We ran MACE-MPA-0 (machine-learned potential) on tetragonal Zr2PbSrO6 in I-42m (-3% biaxial strain in the (001) plane) (remark: without LO-TO splitting) and found that its highest optical phonon frequency at Γ is 793 1/cm.
When ω-Ti is calculated with DFT-PBEsol, the mean atomic volume is 16.5 Å³/atom. As measured, Ti (P63/mmc) has a volume of 17.66 Å³/atom (diffraction).
We ran MACE-MPA-0 (machine-learned potential) on DyPtBi in F-43m (+1.2% biaxial strain in the (001) plane) and found that its E_strained − E_unstrained is 3.586 meV/atom and its average in-plane stress (tensile positive) is 1.864 GPa.
We ran MACE-MPA-0+D3(BJ) (machine-learned potential) on monoclinic HfSiO4 in P2 and found that its enthalpy of formation is -3.21 eV/atom. When HfSiO4 (hafnon (zircon structure), I41/amd) is measured, the formation enthalpy is -2050.6 kJ/mol (298 K, drop solution calorimetry).
We ran DFT-PBE on orthorhombic Ga3AsSb2 in Imm2 (remark: doubtful) and found that its crystal density is 5.239 g/cm³.
We ran optB88-vdW on CdHgBr2I2 in P-4m2 (remark: doubtful) and found that its direction-averaged hole mass m_h (harmonic mean) is 0.628 mₑ.
When rhombohedral Ni3Mg2P in R-3m (+0.5% uniaxial strain along [0001]) is calculated with PW91, the N(E) within ~0.2 eV of E_F is 0.520 states/eV per atom.
We ran DFT-PBE on Cd5SeTe4 in R3m and found that its mean atomic volume is 35.2 Å³/atom.
When cubic NbP in Fm-3m is calculated with PET-OMat-S (machine-learned potential), the enthalpy of formation is -0.58 eV/atom.
We ran rev-vdW-DF2 on beta-SnSe (+0.8% biaxial strain in the (010) plane) and found that its maximum distance from Sn to its first-shell neighbors is 3.047 Å and its ε_zz (z normal to the (010) plane) is -0.184 %.
When orthorhombic ordered Sr0.5Ca0.5O in Pnma is calculated with DFT (LDA), the theoretical min. direct gap is 3.122 eV.
When tetragonal TlPd5As in P4/mmm is calculated with DFT-PBE, the theoretical energy gap is 0.00 eV.
We ran DFT-PBEsol on trigonal Hf2WSiO8 in P3m1 (at 2 GPa) and found that its relative change in volume ΔV/V_0 is -2.019 %.
When orthorhombic Ni6PtFe in Cmcm is calculated with vdW-DF, the N(E) within ~0.4 eV of E_F is 1.145 states/eV per atom, the DOS spin polarization near E_F is -54.05 % and the largest atomic spin magnetic moment is 2.913 μB.
When alpha-GeSe in Pnma is calculated with rev-vdW-DF2 (remark: doubtful), the b-axis length is 3.864 Å, the lattice parameter c is 4.423 Å and the mean Se-site bond distance (CN = 3) is 2.582 Å. When it is measured, a = 10.818, b = 3.833, c = 4.388 Å (powder XRD, on the paper's own axes).
We ran DFT (LDA) on tetragonal ordered Ta0.5Nb0.5Ru3 in P4/mmm (-1.5% uniaxial strain along [100]) and found that its N(E) within ~0.2 eV of E_F is 1.164 states/eV per atom.
When AsAl2BN4 in Pm (+1.5% biaxial strain in the (001) plane, other dimensions held) is calculated with DFT-PBE, the electron band mass is 0.93 mₑ.
When orthorhombic GeTiSe4 in Cmmm is calculated with DFT-PBE (remark: without LO-TO splitting), the highest optical phonon frequency at Γ is 248 1/cm.
We ran vdW-DF-C09 on a 2D sheet of MgI2 and found that its wavenumber of the lowest-lying optical phonon at the Brillouin zone centre (negative if imaginary) is 29.06 1/cm.
When hexagonal Ti3C2Si in P6_3/mmc is calculated with DFT-PBE (remark: doubtful: it includes the strain energy of another functional's geometry), the enthalpy of formation is -0.86 eV/atom.
We ran DFT (LDA) on InGaAlAs3 in P3m1 and found that its incompressibility is 68 GPa.
When monoclinic Cd2PbS3 in Cc (-1.2% uniaxial strain along [010]) is calculated with DFT-PBEsol, the theoretical energy gap is 1.83 eV.
We ran DFT-PBE on trigonal Ti3SrBa2O9 in P-3m1 and found that its unit-cell parameter a is 5.664 Å, its lattice parameter c is 6.929 Å, its crystal density is 5.606 g/cm³, its mean NN distance is 2.164 Å, its shortest O–neighbor distance in the first coordination shell is 1.994 Å and its maximum distance from O to its first-shell neighbors is 2.007 Å.
We ran DFT (r2SCAN) on trigonal Mo2W3HfN6 in P-3m1 and found that its N(E) within ~0.4 eV of E_F is 0.374 states/eV per atom.